Simulation summary

## Co5Mo (No. 65)
SevenNet-l3i5 (machine-learned potential) results
mean atomic volume: 11.4 Å³/atom

## Ga2Se3S2 (No. 8)
MACE-MPA-0+D3(BJ) (machine-learned potential) results
mean atomic volume: 23.5 Å³/atom

## Sn2NbSe6 (No. 12), at 1 GPa
r²SCAN+D3(BJ) results
mean atomic volume: 24.6 Å³/atom

## TmCr2Mn2Fe8 (Immm)
DFT-PBE results
mean atomic volume: 12.4 Å³/atom

## kesterite CZGS
DFT-PBEsol results
mean atomic volume: 18.2 Å³/atom

## TlTeS (No. 14)
revTPSS results
mean atomic volume: 28.8 Å³/atom

## CuNi2Zr3 (No. 65)
DFT-PBEsol results
mean atomic volume: 16.2 Å³/atom

## ScTiPd6 (P4/mmm), -2% biaxial strain in the (001) plane
PET-OMat-S (machine-learned potential) results
mean atomic volume: 15.3 Å³/atom

## CrPbF6 (No. 148)
PET-OMat-S (machine-learned potential) results
mean atomic volume: 17.7 Å³/atom

## Cd4Zn3S6Se (R3m)
hybrid DFT (HSE06) results
mean atomic volume: 23.5 Å³/atom

## MgNa2SiS4 (No. 121)
PET-MAD-S 1.6+D3(BJ) (machine-learned potential) results
mean atomic volume: 19.5 Å³/atom

## C2N2Se (Cmce), at 2 GPa
MACE-MPA-0+D3(BJ) (machine-learned potential) results
remark: doubtful: it relaxed to a cell whose proportions differ from the given one's by over 8%
mean atomic volume: 19.4 Å³/atom
measured: C2N2Se (Pbca) at ambient pressure: volume 18.94 Å³/atom (200 K, diffraction)

## HfPb4Ba2O8 (No. 139), at 3 GPa
hybrid DFT (HSE06) results
mean atomic volume: 18.3 Å³/atom

## CdSc2SnO6 (R3), -1% uniaxial strain along [0001]
DFT-PBEsol results
mean atomic volume: 12.2 Å³/atom

## Si3N (No. 65), at 3 GPa
vdW-DF2 results
mean atomic volume: 25.4 Å³/atom

## NiCoB (No. 39), -0.75% biaxial strain in the (100) plane
DFT-PBEsol results
mean atomic volume: 8.3 Å³/atom